First-principles data

B1 aluminum nitride, -1% strain applied along the [111] axis
functional: SevenNet-l3i5 (machine-learned potential)
remark: without LO-TO splitting
highest phonon wavenumber at q = 0 (without LO–TO splitting): 393 cm⁻¹
experiment: AlN (F-43m): highest zone-centre phonon 646 cm⁻¹ (film, infrared spectroscopic ellipsometry)

white tin (tin), ε = -2.4% along [110], all other strain components zero
functional: GFN1-xTB (tight binding)
remark: without LO-TO splitting
highest phonon wavenumber at q = 0 (without LO–TO splitting): 222 cm⁻¹
experiment: unstrained Sn (beta-Sn, body-centred tetragonal, I41/amd): highest zone-centre phonon 125.1 cm⁻¹ (300 K, Raman scattering)

WTe2 (tungsten telluride), two-dimensional structure
functional: r²SCAN
remark: without LO-TO splitting
highest phonon wavenumber at q = 0 (without LO–TO splitting): 245 cm⁻¹

Ni2CN [P4/mmm], lattice parameters set to V2CN values
functional: r²SCAN
remark: doubtful; without LO-TO splitting
highest phonon wavenumber at q = 0 (without LO–TO splitting): 210 cm⁻¹

wurtzite cadmium(II) oxide, +1% (11-20) biaxial strain
functional: GGA-PBE
remark: without LO-TO splitting
highest phonon wavenumber at q = 0 (without LO–TO splitting): 429 cm⁻¹
experiment: unstrained CdO (rocksalt, Fm-3m): highest zone-centre phonon 262 cm⁻¹ (infrared measurements)

L12 AuPd3, +1% (110) biaxial strain
functional: PET-OMAD-S (machine-learned potential)
remark: without LO-TO splitting
highest phonon wavenumber at q = 0 (without LO–TO splitting): 207 cm⁻¹

Ag2CaO2 [C2/c]
functional: revPBE
remark: without LO-TO splitting
highest phonon wavenumber at q = 0 (without LO–TO splitting): 495 cm⁻¹

Rh2Ca [Fd-3m], pressure: 2.5 GPa
functional: GGA-PBE
remark: without LO-TO splitting
highest phonon wavenumber at q = 0 (without LO–TO splitting): 263 cm⁻¹

Ga2In4Sb3As3 [Cm]
functional: PET-OMAD-S (machine-learned potential)
remark: without LO-TO splitting
highest phonon wavenumber at q = 0 (without LO–TO splitting): 220 cm⁻¹

Sr2H2ClBr [P4mm], pressure: 8 GPa
functional: PET-OMAD-S (machine-learned potential)
remark: without LO-TO splitting
highest phonon wavenumber at q = 0 (without LO–TO splitting): 1066 cm⁻¹

ω-Ta [P6/mmm]
functional: EAM (force field)
remark: without LO-TO splitting
highest phonon wavenumber at q = 0 (without LO–TO splitting): 144 cm⁻¹

Pd2Si (palladium silicide) [Fm-3m]
functional: LDA
remark: without LO-TO splitting
highest phonon wavenumber at q = 0 (without LO–TO splitting): 335 cm⁻¹

PtS2 (platinum(IV) sulfide), two-dimensional structure
functional: GGA-PBEsol
remark: without LO-TO splitting
highest phonon wavenumber at q = 0 (without LO–TO splitting): 335 cm⁻¹

Ni2FeMn [P4/mmm]
functional: MACE-MPA-0 (machine-learned potential)
remark: not the ground state; without LO-TO splitting
highest phonon wavenumber at q = 0 (without LO–TO splitting): 275 cm⁻¹

anatase titania [I4_1/amd], +1% (001) biaxial strain
functional: GGA-PBEsol
remark: without LO-TO splitting
highest phonon wavenumber at q = 0 (without LO–TO splitting): 595 cm⁻¹
experiment: unstrained TiO2 (anatase, I41/amd): highest zone-centre phonon 639 cm⁻¹ (powder, Raman)

SrRa2P2O8 [R-3m]
functional: PET-MAD-S 1.6 (machine-learned potential)
remark: without LO-TO splitting
highest phonon wavenumber at q = 0 (without LO–TO splitting): 1019 cm⁻¹

InScN2 [R-3m], -2.4% (0001) biaxial strain
functional: GGA-PBEsol
remark: without LO-TO splitting
highest phonon wavenumber at q = 0 (without LO–TO splitting): 611 cm⁻¹

GeTi2O6 [C2], lattice parameters set to HfTi2O6 values
functional: GGA-PBEsol
remark: without LO-TO splitting
highest phonon wavenumber at q = 0 (without LO–TO splitting): 877 cm⁻¹

Mo2CSi [R-3m]
functional: PET-MAD-S 1.6 (machine-learned potential)
remark: without LO-TO splitting
highest phonon wavenumber at q = 0 (without LO–TO splitting): 605 cm⁻¹

CoScLiH5 [P4/nmm], +1.5% (001) biaxial strain
functional: PET-OMat-S (machine-learned potential)
remark: without LO-TO splitting
highest phonon wavenumber at q = 0 (without LO–TO splitting): 1758 cm⁻¹

Li2InFeO4 [I-4m2]
functional: SevenNet-0 (machine-learned potential)
remark: without LO-TO splitting
highest phonon wavenumber at q = 0 (without LO–TO splitting): 546 cm⁻¹

Ca2GeO4 (calcium orthogermanate) [Pbam]
functional: MACE-MPA-0 (machine-learned potential)
remark: without LO-TO splitting
highest phonon wavenumber at q = 0 (without LO–TO splitting): 616 cm⁻¹

hexagonal diamond silicon
functional: r²SCAN
remark: without LO-TO splitting
highest phonon wavenumber at q = 0 (without LO–TO splitting): 514 cm⁻¹
experiment: highest zone-centre phonon 516 cm⁻¹ (4-layer polytype, powder, Raman at room temperature)

Ir2Pt2GeSi3 [Pm]
functional: MACE-MPA-0 (machine-learned potential)
remark: without LO-TO splitting
highest phonon wavenumber at q = 0 (without LO–TO splitting): 397 cm⁻¹